DFT results

According to G0W0@HSE06, barium hydride [P4_2/mnm] (start: HSE06) has a minimum direct G0W0 band gap (HSE06 starting point) of 4.64 eV and an excess of the smallest direct quasiparticle bandgap over the fundamental one in one-shot GW from HSE06 of 0.00 eV.

At the r²SCAN+U level, Nd5Fe2O12 [C2] (remark: 4f levels left out) shows a calculated VBM–CBM gap of 0.63 eV.

According to r²SCAN+U+rVV10, NH4VCl4 [I4_1/a] (remark: the magnetic order is undecided) has a net spin moment of 0.20 μB/atom.

At the r2SCAN level, CmPt [Pm-3m] shows an enthalpy of formation of -1.12 eV/atom.

At the r2SCAN level, Sr2CuNiO4 [P4_2/mcm] shows a degree of spin polarisation of a current flowing in the best direction of 19 %, a largest altermagnetic splitting between spin-up and spin-down bands of 0.34 eV, an avg. altermagnetic splitting ΔE_avg of 0.036 eV and an altermagnetic (AM) stabilisation energy ΔE = min(E_non-AM) − min(EAM) of -28.3 meV per magnetic atom.

According to r2SCAN, cesium dichloroiodide [Pa-3] has an enthalpy of formation of -1.31 eV/atom. Experimentally, CsICl2 (R-3m) has a formation enthalpy of -511 kJ/mol (powder, reaction calorimetry with aqueous silver nitrate).

At the r²SCAN+rVV10 level, cesium nonachlorodibismuthate [R3m] shows a volume of 32.3 Å3/atom.

At the r²SCAN+rVV10 level, KHgBi [P4/nmm] shows a mass density of 7.43 g/cm³, a cohesive energy of the solid of 1.72 eV/atom and an electronic DOS g(EF) of 0.279 per eV per atom.

At the r²SCAN+U+rVV10 level, γ-iron oxyhydroxide [Cmc2_1] shows a volume of 9.2 Å3/atom. As measured, FeO(OH) (Cmc21) has a volume of 9.32 Å³/atom (diffraction).

At the r2SCAN level, Tb7OsPt [Cc] (remark: 4f moments left out) shows a net spin moment of 0.12 μB/atom.

At the r²SCAN+rVV10 level, Cs2HgNiCl6 [Fm-3m] shows a net spin moment of 0.00 μB/atom.

According to r²SCAN+rVV10, LiOH [P4/nmm] has a mass density of 1.56 g/cm³, an energy above the convex hull of competing phases of 7 meV/atom and a cohesive energy of the solid of 3.93 eV/atom. When it is measured, the density is 1.46 g/cm³ and the cohesive energy is 266.48 kcal/mol (single crystal, atomization enthalpy at 298.15 K).

According to r²SCAN+rVV10, La2CdTe4 [Fd-3m] has a bulk modulus B0 of 42 GPa.

At the r²SCANh level, Ba2Sr2Ta2O9 [P-3m1] shows a calculated minimum direct band gap of 4.92 eV, a calculated Eg^SOC of 4.76 eV, a mass density of 6.94 g/cm³ and an energy above the convex hull of competing phases of 21 meV/atom.

According to r2SCAN, AgMgAlF6 [Pmc21] has a volume of 11.9 Å3/atom.

According to r2SCAN, Gd3HCO2 [R-3m] has a volume of 14.9 Å3/atom.

According to HSE06, HgTcO4 [R-3] has a calculated minimum direct band gap of 3.84 eV.

According to r2SCAN, MgPt2Zn [P4/mmm] has a net spin moment of 0.00 μB/atom.

At the r2SCAN level, β-beryllium nitride shows a bulk modulus B0 of 223 GPa.

At the r²SCAN+D4 level, AlSb2Te2Br5 [P-1] shows an enthalpy of formation of -0.69 eV/atom.

According to r²SCAN+U, iron tetrapolyvanadate [C2/m] has a maximum local magnetic moment of 3.76 μ_B, a magnetic polarization J of 0.00 T and an energy change from FM to the most stable non-FM ordering of -5.8 meV per magnetic atom.

At the r²SCAN+rVV10 level, CsAl2F7 [Pmma] shows a mass density of 3.75 g/cm³ and a cohesive energy of the solid of 5.21 eV/atom.

At the r²SCAN+rVV10 level, PbPtBr6 [R-3] shows a net spin moment of 0.00 μB/atom.

According to r2SCAN, ZrNbAs [Pnma] has a net spin moment of 0.00 μB/atom.